| crystal | space group | case | functional | remark | theoretical band gap E_g [eV] | experiment |
|---|---|---|---|---|---|---|
| WMoSe4 | P-6m2 | -1% (0001) biaxial strain | HSE06@PBE | - | 1.35 | Mo0.5W0.5Se2 (monolayer, P63/mmc): optical gap = 1.65 eV (monolayer, 12 K, photoluminescence) |
| BiMn2VO7 | Cm | +1% (001) biaxial strain | LAK | - | 0.87 | - |
| marcasite-type iron diselenide | - | - | GW (G0W0@PBE) | doubtful: the k-points may have missed a band edge, or a crossing of bands | 0.60 | band gap = 1.0 eV (orthorhombic) |
| GaB3N2P2 | P3m1 | - | DFT-LDA | doubtful: the gap is so narrow that the bands may be crossed or inverted | 0.02 | - |
| HfTiN2 | P4/mmm | at 6 gigapascals | SCAN | - | 0.00 | - |
| B3N2P | Imm2 | - | PBEsol0 | - | 2.29 | - |
| Si2GeO6 | C222 | at 5 GPa | HSE06@PBE | - | 6.73 | - |
| GaPb3 | P63/mmc | +3% (0001) biaxial strain | SCAN | - | 0.00 | - |
| cubic spinel germanium nitride | - | - | PBE0@PBE | - | 4.14 | - |
| Al4As3Sb | R3m | - | r2SCAN meta-GGA | - | 0.94 | - |
| Hg2PbP2 | P-4m2 | at 1.5 gigapascals | LAK | - | 0.00 | - |
| ZnZr2NiIn | Cmmm | at 5 GPa | DFT (PBE) | - | 0.00 | - |
| LuScAl4O8 | C2/m | lattice parameters set to LuScFe4O8 values | HSEsol | - | 0.00 | - |
| KNaH4N2 | Pm | at 3 gigapascals | PW91 | - | 2.12 | - |
| aluminum monoxycarbide (Al2CO) | R3m | lattice parameters set to Ga2CO values | DFT (PBE) | - | 0.00 | - |
| tetragonal PbTiO3 | P4mm | -0.75% uniaxial strain along [001] | PBE0 | - | 3.92 | - |
| Li2HfWO6 | R3 | - | PBEsol+U | - | 2.94 | - |
| rock-salt nickel oxide | - | -0.75% (001) biaxial strain | DFT-LDA | not the ground state | 0.00 | unstrained NiO (Fm-3m): band gap = 3.6 eV (direct) |
| CaMgCl4 | P2/m | - | DFT-LDA | - | 4.63 | - |
| zirconium titanate (ZrTiO4) | P2/c | - | r2SCAN meta-GGA | - | 3.25 | ZrTiO4 (alloy, Pbcn): band gap = 3.65 eV (diffuse reflectance at room temperature) |
| tungsten disulfide (WS2) | - | freestanding sheet | DFT (PBEsol) | - | 0.00 | - |
| CdHgSTe | P3m1 | +1% uniaxial strain along [0001] | r2SCAN+SOC | - | 0.00 | - |
| NaLiS2 | P63/mmc | - | HSE06 hybrid DFT | - | 2.02 | - |
| AgCrTe2 | P-3m1 | - | rSCAN | - | 0.00 | - |